Calculated properties

Calculations on barium magnesium oxide (Ba2MgO3) [#15] with HSE06 yield a calculated Eg of 5.08 eV.
Calculations on ZnSeO3 [Pnma] with HSE06 yield a calculated minimum vertical gap between the valence and conduction bands of 5.40 eV and a calculated electronic band gap Eg with SOC included of 5.19 eV.
With r2SCAN, we obtain for Ba2AgO3 [Cmcm] a density of 6.53 g/cc, a decomposition energy (negative if stable) of -46 meV atom⁻¹ and an E_coh of 4.62 eV atom⁻¹.
Calculations on Mg2HfGe5Se12 [P312] with r2SCAN yield a density of 4.99 g/cc, a decomposition energy (negative if stable) of 53 meV atom⁻¹ and an E_coh of 3.65 eV atom⁻¹.
Calculations on the (201) surface of barium hafnium tin oxide (Ba2HfSnO6) [#123] with r2SCAN yield a surface energy σ of 1.31 J/m2.
With r2SCAN, we obtain for Sc3ThZrCN4 [Cm] a density of 6.64 g/cc, a decomposition energy (negative if stable) of 145 meV atom⁻¹, an E_coh of 6.76 eV atom⁻¹ and a DOS(EF) of 0.16 per eV per atom.
Calculations on intermetallic BaThRh2 [#187] with r2SCAN yield a ΔHf of -0.55 eV atom⁻¹.
Calculations on nickel tungsten nitride (NiWN2) [#194] with r2SCAN yield a shear modulus of 163 GPa and an elastic modulus of 413 GPa.
Calculations on HgZnSi2As4 (110) [#82] with r²SCAN+rVV10 yield a surface energy σ of 0.77 J/m2.
Calculations on the lithium self-interstitial in Li10Sr5Ge4SiO20 [#82] with r2SCAN yield a Li binding energy (one added atom) of -2.70 eV, an insertion voltage V_ins (one Li atom added) of -2.70 V, a relaxation volume Ω_rel of an interstitial lithium atom of 15.1 Å3, a net spin moment change of the simulation cell after inserting one lithium atom of 0.00 μB and an onset potential for lithium insertion of -2.70 V.
Calculations on NaTaN2 [I-42d] with r2SCAN yield a density of 6.17 g/cc, a decomposition energy (negative if stable) of 33 meV atom⁻¹ and an E_coh of 5.74 eV atom⁻¹.
With r²SCAN+rVV10, we obtain for LiVMoO6 [P21/m] a density of 4.02 g/cc, a decomposition energy (negative if stable) of 7 meV atom⁻¹ and an E_coh of 5.64 eV atom⁻¹.
Calculations on Bi2HfO4S [#123] with r2SCAN yield a volume of 14.9 A^3/atom.
Calculations on cadmium zinc beryllium sulfide (CdZn2BeS4) [#121] with HSE06 yield a calculated Eg of 3.53 eV.
With r²SCAN+U+rVV10, we obtain for Co2ReO4(OH)3 [P-3] an energy of exfoliation of 12.7 meV/Å^2 and an E_exf (no vdW term) of 3.2 meV/Å^2.
With r²SCAN+rVV10, we obtain for KNa(HNO3)4(NO3)2 [P1] a magnetization M of 0.00 μB/atom.
With r²SCAN+rVV10, we obtain for Ba2PbTeO6 [#12] a ΔHf of -2.18 eV atom⁻¹.
With an estimate of Ce³⁺'s light (PBEsol ΔSCF and a learned potential's force constants), we obtain for β-Ca2SiO4 a predicted Stokes shift ΔS of the Ce³⁺ activator of 0.66 eV and an estimated bandwidth of each component of the Ce³⁺ emission doublet at 300 K of 319 meV.
Calculations on thallium bismuth oxide (TlBi12O20) [#197] with r2SCAN yield a magnetization M of 0.00 μB/atom.
Calculations on K3Bi2(AsO4)3 [#15] with r2SCAN yield a ΔHf of -1.67 eV atom⁻¹.
With r²SCAN+rVV10, we obtain for ruthenium tin phosphide (Ru2SnP2) [#139] a ΔHf of -0.36 eV atom⁻¹.
With r2SCAN, we obtain for TiCoRu2B [P4/mbm] a volume of 11.9 A^3/atom.
With r2SCAN, we obtain for the (102) surface of CaEu2Zn [P4/mmm] a workfunction of 3.00 eV.
Calculations on CaY8MgSi6O26 [#143] with r2SCAN yield a volume of 12.0 A^3/atom.
Calculations on Be4TeSe3 [#31] with HSE06 yield a magnetization M of 0.00 μB/atom.
With r2SCAN, we obtain for lanthanum bismuth magnesium oxide (La4Bi2MgO4) [#139] a volume of 21.2 A^3/atom.
With r2SCAN, we obtain for the (100) surface of Mg2CdS3 [Cmc21] a surface energy σ of 0.55 J/m2.
Calculations on intermetallic CsAu (100) [#225] with r²SCAN+rVV10 yield a surface energy σ of 0.17 J/m2.
With r²SCAN+rVV10, we obtain for iron aluminum silicide (Fe3Al2Si3) [#2] a magnetization M of 0.00 μB/atom.
With r2SCAN, we obtain for CuAlS2 [P-4m2] a shear modulus of 38 GPa and an elastic modulus of 99 GPa.
Calculations on CsNaHf2Ta32Bi4 [P4/mmm] with r²SCAN+rVV10 yield a volume of 19.8 A^3/atom.
With r²SCAN+rVV10, we obtain for ScSbO4 [#88] a ΔHf of -2.62 eV atom⁻¹.